Calculated properties

| compound | space group | case | functional | remark | calculated energy band gap [eV] | experiment |
|---|---|---|---|---|---|---|
| tetragonal AgCaPdSi₂ | #119 | - | DFT (r2SCAN) | - | 0.00 | - |
| rhombohedral Ag₂Ca₄GaZn(112̄0) surface | #166 | d_slab = 5.1 Å | GAM | - | 0.00 | - |
| SrCaCo4Ga2B2 | C2 | - | AM05 | - | 0.00 | - |
| monoclinic In₂Te₃Zr(010) surface | #12 | d_slab = 12.8 Å | DFT-LDA | - | 0.00 | - |
| rhombohedral MgHfO₃ (magnesium hafnate) | #148 | (101̄1) slab, d_slab = 8.7 Å | hybrid DFT (HSE06) | - | 5.11 | - |
| AlRh₅ | - | thin film exposing the (101) face, ~11 Å thick ({331} of the parent cubic lattice) | hybrid DFT (HSE06) | - | 0.00 | - |
| orthorhombic Mo₂V₃W₃(010) surface | #71 | d_slab = 6.5 Å | DFT (PBEsol) | - | 0.00 | - |
| tetragonal Ag₅La₄Sr(110) surface | #123 | d_slab = 8.0 Å | DFT (PBEsol) | - | 0.00 | - |
| tetragonal FeMn₂Ni₂Pd | #99 | - | hybrid DFT (HSE06) | - | 0.00 | - |
| orthorhombic VOCl (vanadium(III) oxychloride) | #59 | - | hybrid DFT (HSE06) | - | 2.41 | band gap 2.0 eV (bulk) |
| tetragonal Al₃BCo₈ | #89 | - | OFR2 | - | 0.00 | - |
| Fe2S3N | Pm | - | hybrid DFT (HSE06) | doubtful | 0.70 | - |
| orthorhombic Ba₃CaSe₃Te | #38 | - | hybrid DFT (HSE06) | - | 2.59 | - |
| orthorhombic CsO (cesium peroxide) | #64 | (110) slab, d_slab = 10.6 Å | HSE12s | - | 2.13 | - |
| tetragonal Al₂CaZn₂(110) surface | #129 | d_slab = 6.2 Å | hybrid DFT (HSE06) | - | 0.00 | - |
| CrGe | P6/mmm | (10-10) surface, 10.0 Å film | hybrid DFT (HSE06) | - | 0.00 | - |
| monoclinic CaGeO₃ (calcium metagermanate) | #15 | (001) slab, d_slab = 10.7 Å | DFT-LDA | - | 2.84 | - |
| orthorhombic AlHf₂Nb | #63 | - | hybrid DFT (HSE06) | - | 0.00 | - |
| tetragonal Ga₄Nb₂Ti(101) surface | #139 | d_slab = 4.2 Å | hybrid DFT (HSE06) | - | 0.00 | - |
| monoclinic MgO₄Zn₃ | #12 | - | HSEsol | - | 2.99 | MgO4Zn3 (alloy, P63mc): band gap 3.83 eV (film, optical absorption) |
| cubic InMg₄Pt₄Zn₃ | #215 | - | vdW-DF-cx | - | 0.00 | - |
| monoclinic S₂Sc₆SeTe₃ | #12 | - | r²SCAN+SOC | - | 0.00 | - |
| orthorhombic F₇InKTl | #38 | - | hybrid DFT (HSE06) | - | 4.65 | - |
| BeS₂Zn | - | thin film exposing the (010) face, ~7 Å slab cut parallel to {110} of the cubic parent structure, with Se occupying the outermost S sites | hybrid DFT (HSE06) | - | 3.73 | - |
| Ag4Cu | - | (001) film, about 11 Å thick ({103} on the underlying tetragonal axes), with Zn for the outermost Ag | hybrid DFT (HSE06) | - | 0.00 | - |
| orthorhombic Hf₂In₅Lu | #65 | - | hybrid DFT (HSE06) | - | 0.00 | - |
| Pt5Ni4 | - | (001) film, about 8 Å thick ({210} on the underlying cubic axes), with Cu for the outermost Ni | hybrid DFT (HSE06) | - | 0.00 | - |
| LaPd4Sn2 | I4/mcm | (101) surface, 8.8 Å film | DFT (r2SCAN) | - | 0.00 | - |
| LiSnS2 | R-3m | (10-10) surface, 4.3 Å film | DFT-LDA | doubtful: a label or description may not fit the structure that was computed | 0.84 | - |
| TaTi4C5 | I4/m | - | MS-B86bl | - | 0.00 | - |
| GeIrLa | - | thin film exposing the (001) face, thickness t ≈ 10 Å (ordered-cell indices), Y substitution at the outermost La sites | DFT (r2SCAN) | - | 0.00 | - |
| TaTi2Nb12 | I4/m | - | HSE03 | - | 0.00 | - |